Calculated properties

Crystal & Space group & Case & experiment & Theory & Remark & Result \\
\hline
Au2Be3 & Cmcm, orthorhombic & - & - & r²SCAN & - & total magnetic moment per atom 0.00 μB per atom \\
AlSi4C4N & Pmn21, orthorhombic & - & - & r²SCAN+rVV10 & - & theoretical Eg^dir 1.74 eV \\
Cs2Rb4O & I4/mmm, tetragonal & - & - & r²SCAN & - & transparency bandwidth above the lowest plasmon energy 2.70 eV; hyperbolic bandwidth 0.00 eV; C* (CIE L*C*h) 34; L* 64; redness (a*) 6; b* 34 \\
AgGaP2S6 & P-31c, trigonal & - & - & HSE06+D3 & - & theoretical energy band gap 2.05 eV \\
NaLiCa4Sb2O2 & I4/mmm, tetragonal & carriers: both & - & HSE06 with spin-orbit coupling where it matters, at 300 K & - & electron density-of-states effective mass (HSE06) 0.23 m_e; hole density-of-states effective mass (HSE06) 0.28 m_e \\
MgHf3B8(001) surface & Pmmm, orthorhombic & - & - & r²SCAN & - & E_vac − EF 3.71 eV \\
Cs5Ta2Nb3O10F10 & Cm & - & - & r²SCAN & - & total magnetic moment per atom 0.00 μB per atom \\
Ti8N7 & Fm-3m, cubic & - & - & r²SCAN & - & electrical resistivity due to phonon scattering at room temperature in the direction of highest conductivity, calculated with r²SCAN 51.17 micro-ohm cm; resistivity anisotropy ρ_max/ρ_min (r2SCAN) 1.00; resistivity due to phonon scattering at 77 K, calculated with Ziman's formula 3.53 micro-ohm cm; phonon-limited (1/ρ)(dρ/dT) at room temperature from r2SCAN 0.449 % per K; Drude momentum relaxation time at room temperature calculated with r²SCAN 5.4 fs; r2SCAN plasma frequency 4.23 eV \\
Cd2InSbS2(010) surface & Imm2, orthorhombic & - & - & r²SCAN & - & VBM depth below vacuum 4.96 eV \\
Mn5Ti4O18 & C2/m & - & - & r²SCAN+U & the magnetic order is undecided & largest site-resolved magnetic moment 2.62 Bohr magnetons; volume magnetization μ0M 0.38 T; energy gain of the FM state over the most stable alternative spin configuration -8.3 meV per magnetic atom \\
Cu5S2Cl3 & P3m1, trigonal & - & - & r²SCAN & - & transparency bandwidth above the lowest plasmon energy 0.75 eV; hyperbolic bandwidth 0.20 eV; C* (CIE L*C*h) 6; L* 30; redness (a*) -4; b* -4 \\
Ba7(O2)8 & I4/mmm, tetragonal & - & - & r²SCAN+rVV10 & the magnetic order is undecided & largest site-resolved magnetic moment 0.14 Bohr magnetons; volume magnetization μ0M 0.06 T; modulus of the electron spin polarization P(EF) 100 % \\
CoAl4Si & I4/mcm, tetragonal & spin-orbit: if heavy & - & r²SCAN & - & ω_log (r2SCAN, with any SOC correction) 22.0 meV; intrinsic London penetration depth from r²SCAN, with any correction for spin-orbit coupling 58 nm; clean-limit coherence length (r2SCAN, with any SOC correction) 237 nm; superconducting gap variation across the Fermi surface (r2SCAN, SOC-corrected where applicable) 43 %; λ⟨ω²⟩ (r2SCAN, with any SOC correction) 379 meV² \\
LiPd2As & Fm-3m & (331) surface & - & GGA-PBEsol & - & E_vac − EF 3.90 eV \\
RuOs2Al2Ge3(103) surface & P-4n2, tetragonal & - & - & r²SCAN & may be polar & surface energy 1.85 J m-2 \\
MgAlF5 & Immm, orthorhombic & - & - & r²SCAN & - & bulk modulus B0 110 GPa \\
RaBa2SrCe3ThAs8 & C2/m, monoclinic & - & - & r²SCAN+rVV10 & - & mass per unit volume 6.22 g/cc; E_compound − E_competing phases 39 meV/atom; cohesive energy (E_coh) 4.72 eV atom⁻¹ \\
Ac2BeO4 & P21/c, monoclinic & - & - & HSE & - & theoretical Eg^dir 5.48 eV; theoretical band gap including spin-orbit coupling 5.39 eV \\
ErCoB4 & Cmmm & - & - & r²SCAN & - & enthalpy of formation -0.64 eV atom⁻¹ \\
RuTe2 & Pa-3 & (100) surface & - & r²SCAN & - & VBM depth below vacuum 5.04 eV \\
Ti2GaB2 & P-6m2, hexagonal & - & - & r²SCAN & - & mass per unit volume 5.25 g/cc; E_compound − E_competing phases 17 meV/atom; cohesive energy (E_coh) 5.78 eV atom⁻¹; DOS(EF) 0.30 per eV per atom \\
pyrite-type SnO2 & Pa-3 & temperature: 300 & SnO2 (P42/mnm): thermal conductivity = 98 W/(m K) (along c, 300 K) & HSE & - & HSE06 lattice thermal conductivity κ_lat in the c direction at room temperature from the phonon Boltzmann equation 20.83 W/m-K; HSE06 gain in phonon thermal conductivity at room temperature on removing isotope scattering 3.5 % \\
AgPN2 & I-42d & - & - & HSE & - & electronic dielectric constant 5.21; minimum optical phonon frequency at q = 0 99 1/cm; highest phonon frequency at Γ with the non-analytical term correction 1157 1/cm \\
ErHg & Pm-3m & (221) surface & - & r²SCAN & - & E_vac − EF 3.49 eV \\
GeS2 (germanium disulphide) & Cmc21, orthorhombic & - & - & r²SCAN & - & ε_elec from r2SCAN 5.36 \\
TlPbCuSiO4 & P21/c, monoclinic & - & - & r²SCAN+U & - & enthalpy of formation -1.76 eV atom⁻¹ \\
AgZn3AuO5(010) surface & Cm, monoclinic & - & - & r²SCAN & - & surface energy 1.21 J m-2 \\
Pb7Bi4Te11Se2 & P-1 & temperature: 600, bands: hse06, carriers: electrons, doping: 19 & - & phonons at Γ and the response to a field (r²SCAN+rVV10) & - & static relative permittivity supplied to AMSET 129.4; ħω_po 15 meV \\
Ca8Pd & Fm-3m, cubic & wavelength: 633, thickness: 10 & - & GGA-PBEsol & - & b* 11; C* (CIE L*C*h) 11; solar absorptance of a flat surface 30 %; T_vis (daylight, 10 nm thick film) 61 %; hyperbolic bandwidth 0.00 eV; reflectance contrast between polarisations at 633 nm 0 points \\
BaNdNbVO6 & P-421m, tetragonal & - & - & r²SCAN & - & cell volume per atom 12.8 Å^3/atom \\
MgZr2 & R-3m, rhombohedral & - & - & r²SCAN & - & e-ph-limited resistivity at room temperature, minimised over current direction 42.21 micro-ohm cm \\
InSiAs & Imm2, orthorhombic & - & - & Boltzmann equation in r²SCAN+rVV10 & - & r2SCAN BTE coherent share of κ_lat at room temperature 0.23 %; max/min LTC anisotropy at room temperature (DFT-r2SCAN + BTE) 1.55; lowest directional κL at room temperature (r2SCAN, phonon BTE) 14.40 W/m-K; mean relative phonon linewidth at room temperature (dispersion-corrected r2SCAN) 0.6 %; direction-averaged lattice contribution to the thermal conductivity at room temperature from Boltzmann transport theory at the r2SCAN level 17.94 W/m-K \\